| Formula | Symmetry | System | Theory | Remark | Result | observed |
|---|---|---|---|---|---|---|
| Sr2MnSnO6 | I4/m | +1.2% biaxial strain in the (001) plane | AK13 | - | highest spin magnetic moment among all atomic sites 2.913 μ_B | - |
| trigonal Mg2ZnO3 | P3m1, trigonal | - | r2SCAN | - | calculated lowest direct bandgap 2.539 eV | - |
| tetragonal IrRhPt10 | I4/mmm, tetragonal | - | SevenNet-0 (machine-learned potential) | - | minimum optical phonon frequency ω_min at the Γ point (imaginary modes negative) 41.46 cm⁻¹ | - |
| Sr2Ag6Al3Ga | P-6m2 | - | HSE06 | doubtful | density of electronic states g(E) within roughly 0.4 eV on either side of the Fermi level 0.366 states/eV per atom | - |
| Pt3Se4Te2 | P3m1 | +1.6% uniaxial strain along [11-20], other dimensions held | HSE06+D3(BJ) | - | calculated band gap Eg 0.00 eV | - |
| monoclinic In5PBi2Sb2 | C2/m, monoclinic | - | HSE06 | - | density of electronic states g(E) within roughly 0.2 eV on either side of the Fermi level 0.357 states/eV per atom | - |
| tetragonal AgHg2TlTe4 | I-42m, tetragonal | - | r2SCAN | - | E_f -0.18 eV atom⁻¹ | - |
| rhombohedral GaAl2B2As5 | R3m, rhombohedral | - | HSE06 | - | calculated lowest direct bandgap 1.059 eV; direction-averaged hole mass mh (harmonic mean) 0.213 m0 | - |
| tetragonal Ti3Mo2Al | P4/mmm, tetragonal | - | PBEsol | - | density of electronic states g(E) within roughly 0.4 eV on either side of the Fermi level 1.006 states/eV per atom | - |
| In3SiCN3 | Pm | - | r2SCAN | - | mean In-site bond distance (CN = 4) 2.171 Å | - |
| orthorhombic VClBr3 | Pmn2_1, orthorhombic | - | sX-LDA | - | calculated band gap Eg 1.85 eV | - |
| orthorhombic CuZn2Si | Pmm2, orthorhombic | keeping the CuZn2Al lattice | optB88-vdW | - | density of electronic states g(E) within roughly 0.2 eV on either side of the Fermi level 0.352 states/eV per atom | - |
| rock-salt tin arsenide | - | P = 3 GPa | PBEsol | - | elastic stiffness coefficient c44 22.39 GPa; Poisson's ratio νH in the Hill approximation 0.311; longitudinal sound velocity vl (polycrystalline) 4.404 km s⁻¹; transverse sound velocity vt of the polycrystalline aggregate 2.308 km s⁻¹; ΘD (elastic) 272.3 K | SnAs (Fm-3m) at ambient pressure: Debye temperature = 235 K (calorimetric) |
| tetragonal Ag2GaSn | P4/mmm, tetragonal | - | PBEsol | - | minimum optical phonon frequency ω_min at the Γ point (imaginary modes negative) 53.95 cm⁻¹ | - |
| EuC2 | I4/mmm | +3% biaxial strain in the (001) plane, other dimensions held | PBEsol | doubtful: the average over energy may be far from the value at the Fermi level itself, and can even change the other way | density of electronic states g(E) within roughly 0.2 eV on either side of the Fermi level 2.496 states/eV per atom; Fermi-surface average of vF 0.583 10⁵ m/s; spin polarization P close to the Fermi level 95.16 % | - |
| tetragonal Ba4HfGe3O12 | P4/mmm, tetragonal | - | MACE-MPA-0 (machine-learned potential) | without LO-TO splitting | highest-frequency Γ mode without LO–TO splitting 714 cm⁻¹ | - |
| monoclinic In4SeS5 | Cm, monoclinic | - | optB88-vdW | doubtful | electron effective mass m* 0.43 m0 | - |
| cubic MgZrIrIn | F-43m, cubic | (001)-plane biaxial strain: -1.5% | r2SCAN | without LO-TO splitting | highest-frequency Γ mode without LO–TO splitting 300 cm⁻¹ | - |
| hexagonal Ca2Cu2PAs | P-6m2, hexagonal | [1-100] axis strained uniaxially by +1.6% | r2SCAN | doubtful: the gap is so narrow that the bands may be crossed or inverted | calculated band gap Eg 0.04 eV | - |
| tetragonal LuScCu2O2Te2 | P4mm, tetragonal | keeping the LuScCu2O2Se2 lattice | HSE06 | - | mean nearest-neighbour distance 2.337 Å; mean Te-site bond distance (CN = 4) 2.568 Å | - |
| Hg3ZnSeTe3 | Pmm2 | +2.4% biaxial strain in the (001) plane, other dimensions held | GAM | without LO-TO splitting | highest-frequency Γ mode without LO–TO splitting 133 cm⁻¹ | - |
| tetragonal Ga2PBi | P-4m2, tetragonal | - | LDA | - | calculated band gap Eg 0.00 eV | - |
| rhombohedral NbW3Ni2Al6 | R3m, rhombohedral | - | PBEsol | - | average volume per atom 13.8 Å³ per atom | - |
| tetragonal SrPbCu4O4 | I-4m2, tetragonal | - | PBEsol | - | electron effective mass m* 0.74 m0 | - |
| tetragonal Pb2SnSiAs4 | I-4, tetragonal | - | WC | doubtful: it includes the strain energy of another functional's geometry | E_f 0.10 eV atom⁻¹ | - |
| thortveitite (Sc2Si2O7) | C2/m | +1% uniaxial strain along [001] | PBEsol | - | minimum optical phonon frequency ω_min at the Γ point (imaginary modes negative) 137.2 cm⁻¹; mean high-frequency relative permittivity 3.596; n∞ (orientational average) 1.896 | unstrained Sc2Si2O7 (thortveitite, C2/m): refractive index = 1.793 (single crystal, at 589 nm, middle principal value) |
| moganite (silica) | C2/c, monoclinic | biaxially strained by +3% in the (100) plane, cell otherwise fixed | r2SCAN | without LO-TO splitting | highest-frequency Γ mode without LO–TO splitting 1207 cm⁻¹ | unstrained SiO2 (rutile (stishovite), P42/mnm): highest zone-centre phonon = 967 cm⁻¹ (Raman scattering) |
| trigonal Cd4S3Te | P3m1, trigonal | - | Stillinger-Weber (force field) | - | minimum optical phonon frequency ω_min at the Γ point (imaginary modes negative) 49.64 cm⁻¹ | - |
| Pt5SiAs | P4/mmm | - | MACE-MPA-0 (machine-learned potential) | doubtful: the cell is unstable against strain in DFT | elastic stiffness coefficient c44 51.04 GPa; Poisson's ratio νH in the Hill approximation 0.436 | - |
| Mg2Pd3Sn | P-3m1 | - | HSE12 | - | average volume per atom 16.4 Å³ per atom | - |
| tetragonal Ba2CdTe2F2 | P-4m2, tetragonal | - | PBEsol | - | bulk modulus 43 GPa | - |
| monoclinic ScY2AlO6 | C2/m, monoclinic | - | SG4 | without LO-TO splitting | highest-frequency Γ mode without LO–TO splitting 724 cm⁻¹ | - |